DFT results

| Compound | Space group | Theory | Remark | Result | experimental value |
|---|---|---|---|---|---|
| Au2CuSn3 | P-3m1 | SevenNet-0 (machine-learned potential) | - | shear modulus (Hill average) 11.98 GPa; Young's modulus (Hill average) 34.06 GPa; elastic constant C11 84.96 GPa; elastic constant C12 69.62 GPa; elastic constant C13 61.74 GPa; elastic constant C33 97.18 GPa | - |
| OsRuAl4 | C2/m | PET-MAD-S 1.6+D3(BJ) (machine-learned potential) | - | shear modulus (Hill average) 128.9 GPa; Young's modulus (Hill average) 308.8 GPa; Poisson's ratio (Hill average) 0.197; longitudinal speed of sound in a polycrystal 6.489 km/s; transverse speed of sound in a polycrystal 3.985 km/s; elastic Debye temperature 548.5 K | - |
| L12 Pd$_3$Pt | - | MACE-MPA-0 (machine-learned potential) | - | shear modulus (Hill average) 55.96 GPa; Young's modulus (Hill average) 151.7 GPa; energy of mixing from Pt and Pd in the Fm-3m structure -21.95 meV/atom; Poisson's ratio (Hill average) 0.355; longitudinal speed of sound in a polycrystal 4.245 km/s; transverse speed of sound in a polycrystal 2.010 km/s | - |
| YScN2 | P4/mmm | GGA-PBE | - | shear modulus (Hill average) 132.8 GPa; Young's modulus (Hill average) 317.5 GPa; elastic constant C11 351.7 GPa; elastic constant C12 78.02 GPa; elastic constant C13 89.59 GPa; elastic constant C33 345.7 GPa | - |
| ordered Zn$_{0.5}$Cd$_{0.5}$SnO$_3$ | R3 | MACE-MPA-0 (machine-learned potential) | - | shear modulus (Hill average) 35.54 GPa; Young's modulus (Hill average) 97.65 GPa; highest zone-centre vibration of the computed cell 585.1 cm⁻¹; energy of mixing from CdSnO3 and ZnSnO3 in the R-3 structure 7.641 meV/atom; Poisson's ratio (Hill average) 0.374; longitudinal speed of sound in a polycrystal 5.127 km/s | - |
| TiSiC2 | P63mc | GGA-PBE | - | shear modulus (Hill average) 75.54 GPa; Young's modulus (Hill average) 198.8 GPa; elastic constant C11 332.8 GPa; elastic constant C12 110.3 GPa; elastic constant C13 94.49 GPa | - |
| SrGaAl$_2$As | P3m1 | SevenNet-l3i5 (machine-learned potential) | - | shear modulus (Hill average) 14.57 GPa; Young's modulus (Hill average) 39.80 GPa; elastic constant C11 69.97 GPa; elastic constant C12 40.68 GPa; elastic constant C13 37.58 GPa; elastic constant C33 73.67 GPa | - |
| AgCu2AuSn2 | I4mm | PET-OMAD-S (machine-learned potential) | - | shear modulus (Hill average) 20.44 GPa; Young's modulus (Hill average) 57.26 GPa; elastic constant C11 126.7 GPa; elastic constant C12 73.43 GPa; elastic constant C13 76.43 GPa; elastic constant C33 165.0 GPa | - |
| Zr3CN2 | I4/mmm | PET-OMat-S (machine-learned potential) | - | shear modulus (Hill average) 149.7 GPa; Young's modulus (Hill average) 369.8 GPa; elastic constant C11 427.5 GPa; elastic constant C12 163.0 GPa; elastic constant C13 111.3 GPa; elastic constant C33 466.2 GPa | - |
| GaAlO$_3$ | R3 | GGA-PBEsol | - | shear modulus (Hill average) 108.5 GPa; Young's modulus (Hill average) 273.2 GPa; elastic constant C11 411.3 GPa; elastic constant C12 149.5 GPa; elastic constant C13 80.29 GPa; elastic constant C33 298.5 GPa | - |
| LiFeSSe | P3m1 | PET-OMat-S (machine-learned potential) | - | shear modulus (Hill average) 5.70 GPa; Young's modulus (Hill average) 16.01 GPa; elastic constant C11 34.23 GPa; elastic constant C12 26.85 GPa; elastic constant C13 20.82 GPa; elastic constant C33 49.83 GPa | - |
| GeSn3O8 | P2/m | SevenNet-l3i5+D3(BJ) (machine-learned potential) | - | shear modulus (Hill average) 90.95 GPa; Young's modulus (Hill average) 235.2 GPa | - |
| Mn$_2$FeNi | P4mm | MEAM (force field) | - | shear modulus (Hill average) 48.22 GPa; Young's modulus (Hill average) 130.9 GPa; elastic constant C11 246.4 GPa; elastic constant C12 82.15 GPa; elastic constant C13 131.2 GPa; elastic constant C33 196.7 GPa | - |
| PbGeCSi | R3m | PET-OMat-S (machine-learned potential) | - | shear modulus (Hill average) 36.86 GPa; Young's modulus (Hill average) 94.22 GPa; elastic constant C11 140.7 GPa; elastic constant C12 46.73 GPa; elastic constant C13 28.50 GPa; elastic constant C33 148.3 GPa | - |
| Cu2InAlO4 | C2/m | SevenNet-l3i5 (machine-learned potential) | - | shear modulus (Hill average) 51.92 GPa; Young's modulus (Hill average) 139.4 GPa; Poisson's ratio (Hill average) 0.343 | - |
| In$_2$GaSb$_2$Bi | Imm2 | PET-MAD-S 1.6 (machine-learned potential) | - | shear modulus (Hill average) 22.14 GPa; Young's modulus (Hill average) 56.18 GPa; Poisson's ratio (Hill average) 0.269; longitudinal speed of sound in a polycrystal 3.383 km/s; transverse speed of sound in a polycrystal 1.903 km/s; elastic Debye temperature 194.5 K | - |
| zinc-blende CdTe | - | vdW-DF-cx | - | shear modulus (Hill average) 12.01 GPa; Young's modulus (Hill average) 33.21 GPa; elastic constant C11 56.32 GPa; elastic constant C12 42.39 GPa; elastic constant C44 17.30 GPa; Poisson's ratio (Hill average) 0.382 | shear modulus 14 GPa (polycrystal, 298 K), Young's modulus 36.5 GPa (polycrystal, 298 K, hot-pressed), C11 55.7 GPa (zincblende, 77 K), C12 36.9 GPa (300 K), C44 19.94 GPa (zincblende, 298 K), Poisson's ratio 0.41 (zincblende) |
| Fe$_2$CoNi$_2$ | Imm2 | MACE-MPA-0 (machine-learned potential) | - | shear modulus (Hill average) 75.73 GPa; Young's modulus (Hill average) 198.4 GPa; highest zone-centre vibration of the computed cell 235.4 cm⁻¹; Poisson's ratio (Hill average) 0.310; longitudinal speed of sound in a polycrystal 5.711 km/s; transverse speed of sound in a polycrystal 2.998 km/s | - |
| In4PAs3 | Pm | GGA-PBEsol | doubtful | shear modulus (Hill average) 23.36 GPa; Young's modulus (Hill average) 61.79 GPa; Poisson's ratio (Hill average) 0.322; Vickers hardness (empirical estimate) 3.528 GPa; longitudinal speed of sound in a polycrystal 4.063 km/s; transverse speed of sound in a polycrystal 2.080 km/s | - |
| ordered Hf$_{0.5}$Zr$_{0.5}$N | P-6m2 | PET-OMat-S (machine-learned potential) | - | shear modulus (Hill average) 140.7 GPa; Young's modulus (Hill average) 352.4 GPa; elastic constant C11 450.6 GPa; elastic constant C12 143.1 GPa; elastic constant C13 117.2 GPa; elastic constant C33 479.5 GPa | - |
| rock-salt SnTe | - | SevenNet-l3i5 (machine-learned potential) | - | shear modulus (Hill average) 22.17 GPa; Young's modulus (Hill average) 55.91 GPa; elastic constant C11 107.2 GPa; elastic constant C12 4.92 GPa; elastic constant C44 11.67 GPa; Poisson's ratio (Hill average) 0.261 | shear modulus 20.8 GPa (isotropic average of measured elastic constants), Young's modulus 51.2 GPa (ultrasonic pulse echo), C11 112.5 GPa (298 K), C12 7.5 GPa (298 K), C44 9.69 GPa (298 K), Poisson's ratio 0.267 (isotropic average of measured elastic constants) |
| Cs8Mg4Sb3AsI4 | P1 | PET-OMAD-S (machine-learned potential) | - | shear modulus (Hill average) 4.23 GPa; Young's modulus (Hill average) 11.32 GPa; highest zone-centre vibration of the computed cell 317.3 cm⁻¹; energy of mixing from Cs2MgAsI and Cs2MgSbI in the Ima2 structure -0.098 meV/atom | - |
| GaBP$_2$ | P3m1 | GGA-PBEsol | - | shear modulus (Hill average) 81.89 GPa; Young's modulus (Hill average) 197.4 GPa; elastic constant C11 218.3 GPa; elastic constant C12 52.02 GPa; elastic constant C13 40.66 GPa | - |
| ordered Ga$_{0.5}$Al$_{0.5}$P$_{0.75}$As$_{0.25}$ | Pmm2 | GGA-PBE | - | shear modulus (Hill average) 46.70 GPa; Young's modulus (Hill average) 116.2 GPa | - |
| Hf$_4$TiSnSi$_2$O$_{16}$ | P-4m2 | DFT-LDA | - | shear modulus (Hill average) 72.57 GPa; Young's modulus (Hill average) 197.0 GPa; highest zone-centre vibration of the computed cell 1022 cm⁻¹; energy of mixing from Hf2SnSiO8 and Hf2TiSiO8 in the I-4m2 structure 3.482 meV/atom; Poisson's ratio (Hill average) 0.357; longitudinal speed of sound in a polycrystal 6.703 km/s | - |
| ordered Si$_{0.625}$Ge$_{0.375}$ | P-43m | GGA-PBE | - | shear modulus (Hill average) 59.08 GPa; Young's modulus (Hill average) 141.4 GPa; energy of mixing from Si and Ge in the Fd-3m structure 22.43 meV/atom; Poisson's ratio (Hill average) 0.197; Vickers hardness (empirical estimate) 8.921 GPa; longitudinal speed of sound in a polycrystal 6.743 km/s | - |
| ordered ZnSe$_{0.5}$Te$_{0.5}$ | P3m1 | PET-OMAD-S (machine-learned potential) | - | shear modulus (Hill average) 24.81 GPa; Young's modulus (Hill average) 64.66 GPa; elastic constant C11 90.33 GPa; elastic constant C12 41.37 GPa; elastic constant C13 30.62 GPa; elastic constant C33 107.0 GPa | - |
| Ni2GeSi | P21/m | SevenNet-l3i5 (machine-learned potential) | - | shear modulus (Hill average) 45.66 GPa; Young's modulus (Hill average) 125.3 GPa | - |
| ordered Sn$_{0.25}$Si$_{0.25}$Ge$_{0.5}$O$_2$ | P2 | SevenNet-l3i5 (machine-learned potential) | - | shear modulus (Hill average) 110.5 GPa; Young's modulus (Hill average) 282.3 GPa; highest zone-centre vibration of the computed cell 772.9 cm⁻¹; energy of mixing from SnGe3O8 and SnSi3O8 in the P2 structure -8.684 meV/atom; Poisson's ratio (Hill average) 0.277; longitudinal speed of sound in a polycrystal 7.753 km/s | - |
| Ti$_3$Hf$_2$C$_2$N$_3$ | R3m | PET-MAD-S 1.6 (machine-learned potential) | - | shear modulus (Hill average) 170.9 GPa; Young's modulus (Hill average) 415.3 GPa; elastic constant C11 467.4 GPa; elastic constant C12 133.7 GPa; elastic constant C13 139.1 GPa; elastic constant C33 430.6 GPa | - |
| ordered LiZn$_{0.25}$Cd$_{0.75}$P | P-43m | PET-OMAD-S+D3(BJ) (machine-learned potential) | - | shear modulus (Hill average) 43.09 GPa; Young's modulus (Hill average) 107.5 GPa; highest zone-centre vibration of the computed cell 376.1 cm⁻¹; energy of mixing from LiZnP and LiCdP in the F-43m structure 5.521 meV/atom; Poisson's ratio (Hill average) 0.248; longitudinal speed of sound in a polycrystal 5.300 km/s | - |
| Ta2Mo | Fmmm | EAM (force field) | - | shear modulus (Hill average) 81.37 GPa; Young's modulus (Hill average) 216.9 GPa; Poisson's ratio (Hill average) 0.333; longitudinal speed of sound in a polycrystal 4.677 km/s; transverse speed of sound in a polycrystal 2.341 km/s; elastic Debye temperature 303.7 K | - |